At the DFT (PBEsol) level, InAl4Sb5 (Cm) shows a volume per atom of 30.1 Å3/atom. According to SCAN, zinc-blende GaP (F-43m) has a volume per atom of 20.5 Å3/atom. Experiment gives GaP (F-43m) a volume of 20.24 Å³/atom (diffraction). At the PBE+D3(BJ) level, Bi2OSe2 (P4/nmm) shows a volume per atom of 23.8 Å3/atom. At the DFT (PBEsol) level, MgZnS2 (R-3m) shows a volume per atom of 16.6 Å3/atom. At the PET-OMat-S (machine-learned potential) level, chalcopyrite MgSnAs2 shows a volume per atom of 28.6 Å3/atom. At the MACE-MPA-0+D3(BJ) (machine-learned potential) level, Cd2SSe (P3m1) (+0.75% biaxial strain in the (11-20) plane) shows a volume per atom of 27.2 Å3/atom. At the DFT (PBE) level, Ca2NF (calcium nitride fluoride) (P-3m1) shows a volume per atom of 16.0 Å3/atom. According to PET-MAD-S 1.6 (machine-learned potential), TaNb6P7 (R-3m) has a volume per atom of 16.5 Å3/atom. At the GFN1-xTB (tight binding) level, InGaP2 (P3m1) (-1.6% biaxial strain in the (0001) plane) shows a volume per atom of 23.6 Å3/atom. According to rev-vdW-DF2, Pb3SiC2 (P3m1) has a volume per atom of 20.7 Å3/atom. According to DFT (PBE), MgCu2TiO4 (C2/m) has a volume per atom of 11.7 Å3/atom. At the PET-MAD-S 1.6 (machine-learned potential) level, Rb2PbSnI6 (P4/mmm) shows a volume per atom of 49.2 Å3/atom. At the CHGNet 0.3.0 (machine-learned potential) level, ScGaBi2O6 (R3) (-0.8% uniaxial strain along [11-20]) shows a volume per atom of 13.2 Å3/atom. According to DFT (PBEsol), Sc2InAl2N5 (R-3m) (+4.5% equibiaxial strain in (0001)) has a volume per atom of 11.1 Å3/atom. According to PBE+U, NiIn2O4 (C2) has a volume per atom of 12.5 Å3/atom. At the r2SCAN meta-GGA level, Pt8GeSi7 (Pm) shows a volume per atom of 15.3 Å3/atom. According to r2SCAN meta-GGA, Ag2PbGeO4 (P-3m1) (at 6 GPa) has a volume per atom of 14.3 Å3/atom. According to PET-MAD-S 1.6 (machine-learned potential), K2FCl (P4/mmm) has a volume per atom of 26.1 Å3/atom. According to LAK, BaZnAsF (P4/nmm) has a volume per atom of 22.2 Å3/atom. According to DFT (PBEsol), Ga3P2Sb (P3m1) has a volume per atom of 22.7 Å3/atom. At the DFT (PBEsol) level, rock-salt cesium iodide (+2% equibiaxial strain in (111)) shows a volume per atom of 56.2 Å3/atom. In the lab, unstrained CsI (Pm-3m) shows a volume of 47.62 Å³/atom (diffraction). According to MEAM (force field), MnFeNi2 (Imm2) (-0.5% equibiaxial strain in (100)) has a volume per atom of 11.6 Å3/atom. According to PET-MAD-S 1.6 (machine-learned potential), IrCoNi2Si4 (Pm) has a volume per atom of 12.5 Å3/atom. At the PBE+D3(BJ) level, K2Te3 (potassium tritelluride) (Pnma) (+2.25% equibiaxial strain in (001)) shows a volume per atom of 37.3 Å3/atom. In the lab, unstrained K2Te3 (Pnma) shows a volume of 37.70 Å³/atom (diffraction). According to DFT-LDA, B2 SiCo has a volume per atom of 10.2 Å3/atom. At the DFT (PBE) level, FePdGeSi (P21) shows a volume per atom of 13.4 Å3/atom. According to DFT (PBE), PbHfO2S (P4/mmm) (at 10 GPa) has a volume per atom of 16.5 Å3/atom. According to DFT (PBEsol), MgZnO2 (Pmn21) has a volume per atom of 11.8 Å3/atom. At the RPBE level, GeSi3O8 (Cmmm) shows a volume per atom of 8.7 Å3/atom. At the revTPSS level, Y2CdSe4 (P3m1) (at 1.5 GPa) shows a volume per atom of 32.7 Å3/atom. According to r²SCAN+rVV10, SnO (tin monoxide) (Pmn21) (-3% equibiaxial strain in (010)) has a volume per atom of 18.1 Å3/atom. In experiments on unstrained SnO (P4/nmm), the volume is 17.48 Å³/atom (diffraction). According to MACE-MPA-0 (machine-learned potential), BaTi2HfO6 (P4/mmm) (at 4 GPa) has a volume per atom of 11.9 Å3/atom.